Computed values

crystal  space group  case  method  volume per atom [Å³ per atom]  measured
MgYLu2O  P4/mmm  -  vdW-DF-cx  20.8  -
Sc3GeSe2  Immm  +3% uniaxial strain along [100]  DFT (r2SCAN)  21.0  -
LaPt4Al3  R-3m  -  SG4  17.3  -
ordered AuGaSe$_{1.5}$S$_{0.5}$  Cm, No. 8  -  DFT (PBEsol)  25.1  -
Al$_{5}$AgTi$_{4}$  P4/mmm, No. 123  -  AM05  15.8  -
CoTa$_{2}$  I4/mcm, No. 140  -  TM  15.2  volume = 15.49 Å³/atom (diffraction)
GaZn$_{2}$Pt  P4/mmm, No. 123  -  DFT (PBEsol)  14.6  -
TiSiC$_{2}$  P3m1, No. 156  at 12 gigapascals  hybrid DFT (HSE06)  10.9  -
MgZn2Te3  P-4m2  -  BEEF-vdW  31.8  -
ordered Mg$_{0.5}$Hg$_{0.5}$Se  R$\bar{3}$m, No. 166  -  r2SCAN+D3(BJ)  27.5  -
Zn$_{2}$LaMg$_{2}$  I4/mmm, No. 139  biaxial ε$_{∥}$ = -3%, (110) plane  r2SCAN+SOC  22.1  -
Ni$_{2}$W  Cmcm, No. 63  -  SevenNet-0 (machine-learned potential)  12.4  -